CoTe3 in Pnnm by r2SCAN+rVV10 → bulk elastic modulus 63 GPa
Li6Zn3Ge3O4N4F4 in I-4, temperature: 300 by r²SCAN → maximum directional lattice thermal conductivity at 300 K from the Boltzmann transport equation with r2SCAN 20.61 W m⁻¹ K⁻¹, κ_L (avg., isotopically pure, 300 K, r2SCAN-BTE) 16.67 W m⁻¹ K⁻¹, four-phonon scattering fraction for heat-carrying modes at 300 K from the Boltzmann transport equation with r2SCAN 5.1 %, phonon mean free path at 50% cumulative lattice thermal conductivity at 300 K (BTE, r2SCAN) 85.6 nm, r2SCAN phonon thermal conductivity in the a direction at 300 K from Boltzmann transport theory 20.61 W m⁻¹ K⁻¹, lattice contribution to the thermal conductivity along b at 300 K (Boltzmann transport, r2SCAN meta-GGA) 20.61 W m⁻¹ K⁻¹
CoNa₉Si₆O₁₈ in #148 by r2SCAN+rVV10 → heat of formation -2.52 eV atom⁻¹
Na₄C₄As in #164 by r²SCAN → mass density 2.00 g/cc, atomization energy per atom 4.34 eV atom⁻¹, DOS at E_F 0.175 per eV per atom
ordered AuIn₀.₅Ga₀.₅Te₂ in #82 by HSE → computed E_gap 1.54 eV
Ti₂Hf₃Si₃B in #193, gap: HSE06, wavelength: 365, period: 100, width: 30, height: 150 by Meep, on r2SCAN → polarization extinction ratio (PER) of the wire grid at 365 nm 31.8 dB, optical transmission through the wire-grid polarizer (WGP) at 365 nm 65 %
La3Cu3Bi4 in I-43d by r2SCAN+rVV10 → shear modulus 47 GPa, tensile modulus 116 GPa
La₂SrSi₂O₈ in #166 by r²SCAN → ion-clamped dielectric constant 3.78
InLi₂O in #164 by r²SCAN → mass density 4.65 g/cc, energy relative to competing phases 53 meV per atom, atomization energy per atom 3.52 eV atom⁻¹, DOS at E_F 0.11 per eV per atom
cinnabar-type HgSe in P3221 by r2SCAN+D4 → magnetic moment per atom 0.00 μB/atom
alpha-Si3N4 in P31c, temperature: 300 by r²SCAN → lattice thermal conductivity κ_L in the c direction at 300 K from the phonon BTE with the r2SCAN functional 179.09 W m⁻¹ K⁻¹ [lab value: thermal conductivity = 59 W/(m K) (300 K)]
V₃Bi₂Cs₃O₁₂(112̄0) surface in #161 by r²SCAN → E_surf 0.33 J/m^2